{"compound": "ordered Al₀.₆₂₅In₀.₁₂₅Ga₀.₂₅N", "space_group": "Cm", "method": "PET-OMAD-S (machine-learned potential)", "formation energy [eV per atom]": -1.06}
{"compound": "Hf₂TaS₅Se", "space_group": "Cm", "system": "nanosheet, 2 layers", "method": "PBE", "density of states within about 0.2 eV of the Fermi level [states/eV per atom]": 0.297}
{"compound": "ZrTiO4", "space_group": "Pmma", "system": "(100) surface, 5.8 Å film", "method": "PBEsol", "surface energy [J/m²]": 0.84}
{"compound": "Ti4CN3", "space_group": "Cmmm", "method": "PBE", "lattice constant a [Å]": 6.039, "lattice constant b [Å]": 8.547, "lattice constant c [Å]": 3.017}
{"compound": "Zr3CN2", "space_group": "P-1", "system": "neutral N vacancy (site 3 of 3), 24-atom cell, from the pure elements", "method": "PBE", "formation energy [eV]": 3.19}
{"compound": "TiSnO₄", "space_group": "Cmmm", "system": "vanadium dopant on a Ti site, 1 in 4", "method": "HSE06+D3(BJ)", "remark": "doubtful", "calculated widest gap near the Fermi level [eV]": 3.094}
{"compound": "Li2TaPO6", "space_group": "R3", "method": "HSE06@PBE", "calculated widest gap near the Fermi level [eV]": 5.548, "calculated gap between filled and empty levels [eV]": 5.548}
{"compound": "Ni₃Cu₂", "space_group": "I4/mmm", "method": "EAM (force field)", "volume [Å³ per atom]": 11.4}
{"compound": "MgZn₂O₃", "space_group": "P3m1", "system": "Ag_{Zn} (site 4 of 4), 1 in 12", "method": "r2SCANh", "remark": "doubtful", "net spin moment of the cell [μB]": 0.001, "largest spin moment on one atom [μB]": 0.001}
{"compound": "h-TiAl₂ (1 0 0)", "system": "3.9 Å film", "method": "PBE", "mean distance to the nearest neighbour [Å]": 2.777, "distance between the film's outermost nuclei [Å]": 2.161, "shortest distance between two atoms [Å]": 2.740}
{"compound": "SbSeI", "space_group": "Pnma", "experiment": "a = 8.708, b = 4.131, c = 10.422 Å (on the paper's own axes), density = 5.8 g/cm³ (single crystal)", "method": "PBE+D3(BJ)", "lattice constant a [Å]": 8.628, "lattice constant b [Å]": 4.110, "lattice constant c [Å]": 10.39, "density [g/cm³]": 5.907, "mean distance to the nearest neighbour [Å]": 2.819, "mean distance from Se to its 3 nearest neighbours [Å]": 2.750}
{"compound": "PdPtTe₂", "space_group": "P-3m1", "method": "PET-OMAD-S (machine-learned potential)", "elastic constant C44 [GPa]": 20.94, "Poisson's ratio (Hill average)": 0.405, "longitudinal speed of sound in a polycrystal [km/s]": 3.679, "transverse speed of sound in a polycrystal [km/s]": 1.468, "elastic Debye temperature [K]": 178.4}
{"compound": "KInSn", "space_group": "F-43m", "system": "Pb_{In}, 1 in 8", "method": "LDA", "density of states within about 0.4 eV of the Fermi level [states/eV per atom]": 0.159}
{"compound": "alpha-cristobalite SiO2", "space_group": "P41212", "system": "(001) surface, 7.0 Å film", "experiment": "bulk SiO2 (P42/mnm): optical gap = 8.75 eV (single crystal, 290 K, optical absorption threshold)", "method": "HSE06@PBE", "calculated smallest direct gap [eV]": 5.522}
{"compound": "RuNiSi₄ (1 0 1)", "space_group": "P4/mmm", "system": "9.6 Å film", "method": "SevenNet-l3i5 (machine-learned potential)", "surface energy [J/m²]": 1.15}
{"compound": "ordered Cs₀.₅K₀.₅F", "space_group": "P4/mmm", "method": "r2SCAN", "formation energy [eV per atom]": -2.85}